Calculated properties

r2SCAN run on Hf₃GeO₈ in P4̄3m, cubic finished: gap slope with pressure = 18.1 meV/GPa, calculated gap slope with log volume = -4.51 eV, calculated least direct gap slope with log volume = -4.68 eV, hydrostatic bulk modulus = 249 GPa
r2SCAN run on Ba3Ag4Ga2 in C2/m finished: resistivity times mean free path along worst axis = 33.7 ×10⁻¹⁶ Ω m², spin polarisation of current = -23 %
r2SCAN run on Ni₉CaSr₂ in R3̄m, rhombohedral finished: nearest neighbours (Ni–Ni) = 2.38 Å, nearest neighbours (Ca–Ni) = 2.90 Å, nearest neighbours (Sr–Ni) = 2.94 Å
r²SCAN shifted to the HSE06 gap run on LiIO₃ in P6₃, hexagonal finished: refractive index at long wavelengths = 1.92, electronic permittivity = 3.69, refractive index at 589 nm = 1.96, birefringence at long wavelengths = 0.208, birefringence at 589 nm = 0.227, Abbe number = 30; vs observed: refractive index 1.86 (single crystal), electronic permittivity 3.61 (in the basal plane, measured optical dielectric tensor), size of the birefringence 0.1406 (α, single crystal, at 1060 nm)
r2SCAN run on Al₅Ru₆Mo in Immm, orthorhombic finished: bulk modulus = 236 GPa
r2SCAN run on BiK₃O₃ in I4̄3m, cubic finished: energy above hull = 0.0 meV/atom, cohesive energy = 3.43 eV/atom, density = 4.07 g/cm³, formation energy with spin-orbit coupling = -1.476 eV/atom
r²SCAN+rVV10 run on Ca(SeH)I in P63mc finished: energy of formation = -1.24 eV/atom
r2SCAN run on Pt₉Y₂Ge in P4/mmm, tetragonal finished: electrons per atom (filled shells, Y 4d) = 2.2, band centre from the Fermi level (filled shells, Y 4d) = -3.44 eV, electrons per atom (filled shells, Pt 5d) = 9.0, band centre from the Fermi level (filled shells, Pt 5d) = -3.21 eV, electrons per atom (filled shells, Ge 4s) = 1.6, band centre from the Fermi level (filled shells, Ge 4s) = -8.94 eV
r²SCAN+rVV10 run on NpNi₂Na₂Te₄ in C2/m, monoclinic finished: plasma frequency = 1.87 eV, rms Fermi velocity = 2.88 ×10⁵ m/s, resistivity times mean free path = 45.9 ×10⁻¹⁶ Ω m², lowest plasma frequency = 0.76 eV, highest plasma frequency = 2.73 eV, resistivity times mean free path along best axis = 24.8 ×10⁻¹⁶ Ω m²
r²SCAN+U run on CrLaF₇ in P2₁/c, monoclinic finished: field gradient Vzz (La) = -8.64 ×10²¹ V/m², field gradient's asymmetry (La) = 0.80, quadrupole coupling size (La) = 43.0 MHz, highest NQR line (La) = 8.59 MHz, field gradient Vzz (Cr) = -11.1 ×10²¹ V/m², field gradient's asymmetry (Cr) = 0.07
r2SCAN run on In₄CuIr in P4/mmm, tetragonal finished: mean Bader basin volume (Ir) = 25.2 Å³, mean Bader basin volume (Cu) = 17.3 Å³, mean Bader basin volume (In) = 21.1 Å³
r²SCAN+rVV10 run on SnF₄ in Cmmm, orthorhombic finished: electron mass (along c) = 0.47 m_e, electron mass (along b) = 0.50 m_e, electron mass (along a) = 0.68 m_e
HSE06 run on SrIr2Sb2 in P21/m finished: calculated band gap = 0.00 eV
r2SCAN run on V₂IrBaO₈ in P3̄, trigonal finished: volume = 14.7 Å³/atom
r2SCAN run on AgUO2(AsO4) in P-1 finished: electrons per atom (filled shells, As 4s) = 0.5, band centre from the valence band top (filled shells, As 4s) = -9.04 eV, electrons per atom (filled shells, As 4p) = 1.1, band centre from the valence band top (filled shells, As 4p) = -5.51 eV, electrons per atom (filled shells, O 2p) = 4.7, band centre from the valence band top (filled shells, O 2p) = -3.16 eV
r²SCAN+rVV10 run on BiCuBaSb in P4/nmm, tetragonal finished: interband ε2 (0.5 eV) = 28, interband ε2 (0.75 eV) = 11, interband ε2 (1 eV) = 3.7, interband ε2 (1.25 eV) = 1.7, interband ε2 (1.5 eV) = 1.4, interband ε2 (2 eV) = 3.4